{"formula": "YGaN2", "sg": "P3m1", "xc": "TM", "calculated minimum direct band gap [eV]": 0.930}
{"formula": "Li4UO5", "sg": "I4/m", "case": "(1 1 0) facet, 18.9 Å film", "xc": "sX-LDA", "calculated minimum direct band gap [eV]": 3.752}
{"formula": "InAlS3", "sg": "Cmc21", "case": "sheet, 3 layers", "xc": "HSE06+D3", "calculated minimum direct band gap [eV]": 3.272}
{"formula": "SrOsO3", "sg": "C2/m", "case": "(001) surface, 12.3 Å film", "xc": "r2SCAN+rVV10", "remark": "doubtful: the gap is so narrow that the bands may be crossed or inverted", "calculated minimum direct band gap [eV]": 0.185}
{"formula": "Cs2AgCuBr6", "sg": "I4/mmm", "case": "(1 0 0) facet, 3.7 Å film", "xc": "hybrid DFT (HSE06)", "calculated minimum direct band gap [eV]": 1.225}
{"formula": "HfZrSSe3", "sg": "Cm", "case": "free-standing 2D crystal, 3 layers", "xc": "HISS", "calculated minimum direct band gap [eV]": 1.578}
{"formula": "MgCu2Se2", "sg": "R-3m", "case": "(10-11) facet, 10.0 Å film", "xc": "LDA (VWN)", "calculated minimum direct band gap [eV]": 0.439}
{"formula": "BaAgSF", "sg": "P4/nmm", "case": "(100) surface, 16.8 Å film", "xc": "DFT (r2SCAN)", "calculated minimum direct band gap [eV]": 1.718}
{"formula": "Ca2ZnN2", "sg": "I4/mmm", "xc": "HSE06@PBE", "calculated minimum direct band gap [eV]": 1.977, "experiment": "smallest direct gap = 1.9 eV (crystalline Ca2ZnN2, powder)"}
{"formula": "KTlSe3", "sg": "Cmc21", "case": "(1 1 0) facet, 18.0 Å film", "xc": "PBEsol+D3", "calculated minimum direct band gap [eV]": 0.745}
{"formula": "K2CuIrH6", "sg": "P-3m1", "case": "(11-20) surface, 11.3 Å film", "xc": "r2SCAN+D3(BJ)", "calculated minimum direct band gap [eV]": 1.606}
{"formula": "YAgSe2", "sg": "P-3m1", "xc": "hybrid DFT (HSE06)", "calculated minimum direct band gap [eV]": 2.445}